Computed values

| formula | symmetry | system | functional | remark | result | experiment |
|---|---|---|---|---|---|---|
| K2Hf3Pd9As3P4 | P-6 | (11-20) surface | r2SCAN+rVV10 | perhaps lowered by a distortion | surface energy 1.13 J/m2 | - |
| Al3VO6 | R3, no. 146 | - | r2SCAN+U | - | shear modulus 124 GPa; Young's modulus 319 GPa | - |
| (0001)-oriented Ta2Ge2C surface | P6_3/mmc, no. 194 | - | the study of adsorption in HSE06 (starting from r2SCAN's structures) | - | adsorption energy of O by HSE06 0.05 eV | - |
| Fe7Ni2 | P-3m1, no. 164 | - | r2SCAN | 47% if the elements aren't told apart | share of the equilibrium shape on its main form of face 24 % | - |
| Ti2W2C3 | Cmmm | - | PBEsol | - | formation energy -0.55 eV/atom | - |
| Mn2FeCoAl4 | C2/m | - | r2SCAN | - | magnetic moment 0.00 μB/atom | - |
| WAlGe | P3_212, no. 153 | slab: large | RPBE | - | adsorption energy of C by RPBE 1.66 eV | - |
| D03 Fe3Si | - | - | r2SCAN | - | volume 11.1 Å³/atom | volume 11.34 Å³/atom (diffraction) |
| AgBi2TaO4(TeO3)2 | P-1 | (110) surface | r2SCAN | - | ionization potential 5.51 eV | - |
| LaPd2Pb | Pmma, no. 51 | - | r2SCAN | - | bulk modulus 77 GPa | - |
| Ba4ScHfTa2O12 | R-3m | (0001) surface | r2SCAN | - | work function 3.06 eV | - |
| Tm2Ge2O7 | P4_12_12, no. 92 | - | HSE06 | 4f moments left out | magnetic moment 0.00 μB/atom | - |
| Y6AuTe5 | P-3m1, no. 164 | - | r2SCAN+D4 | - | density 6.63 g/cm³; energy above competing phases 66 meV/atom; states at Fermi level 0.52 per eV per atom | - |
| AgCuMgSiTe3Se | Pc | - | r2SCAN+rVV10 | - | magnetic moment 0.00 μB/atom | - |
| Rb4Ca3WO8 | P6_3/mmc, no. 194 | - | r2SCAN+rVV10 | - | volume 16.0 Å³/atom | - |
| BiSe | I4/mmm, no. 139 | - | vdW-DF3-opt2 | - | formation energy -0.21 eV/atom | BiSe (P-3m1): formation enthalpy -48.1 kJ/mol (298.15 K, direct synthesis calorimetry) |
| Ca2La4CoGe5 | P2_1/m, no. 11 | - | r2SCAN | - | formation energy -0.71 eV/atom | - |
| Cs2MgBeAs2 | Ibam, no. 72 | - | optB86b-vdW | - | magnetic moment 0.00 μB/atom | - |
| BeCN2 | Cmc2_1, no. 36 | - | HSE06 with spin-orbit coupling | - | excess of the least direct gap over the band gap by HSE06 with spin-orbit coupling 1.55 eV; narrowing of HSE06's band gap by spin-orbit coupling 0.00 eV | - |
| (1 1 0)-oriented TiFe3Co8Ge4 surface | Pm-3m, no. 221 | - | r2SCAN | on the TiFeCo4Ge2 side of (110), with the saddle 0.36 eV below the gas | barrier to splitting gaseous NH3 in r2SCAN 0.00 eV | - |
| ScAlO3 perovskite | Pnma | - | r2SCAN | - | static dielectric constant 18.2 | - |
| Y2ScN3 | P-3m1, no. 164 | Sn(Y) | a hydrogen-like model (on r2SCAN's band mass) | a hydrogen-like estimate | defect's deepest level by HSE06, from the nearer band edge 0.00 eV; Sn's donor level below the conduction-band bottom, by HSE06 0.00 eV | - |
| PbCdS2 | Fd-3m, no. 227 | - | r2SCAN+rVV10 | - | shear modulus 29 GPa; Young's modulus 76 GPa | - |
| Ca4NiAu3 | Cm, no. 8 | - | r2SCAN | - | bulk modulus 51 GPa | - |